Compound; Symmetry; Case; Functional; Remark; Calculated minimum direct band gap [eV]; expt.
InTe2; C2/m; -; r2SCAN-L; doubtful: it relaxed to a cell whose proportions differ from the given one's by over 8%; 0.054; -
tetragonal ordered LaP0.5As0.5; P4/mmm; -; DFT (r2SCAN); doubtful: the gap is so narrow that the bands may be crossed or inverted; 0.080; -
trigonal Cd3SSe2; P3m1; -; HSE12; -; 1.916; -
SrTaNO2; Pmc21; -1% uniaxial strain along [010]; DFT (PBEsol); -; 1.074; unstrained SrTaNO2 (alloy, I4/mcm): band gap = 2.11 eV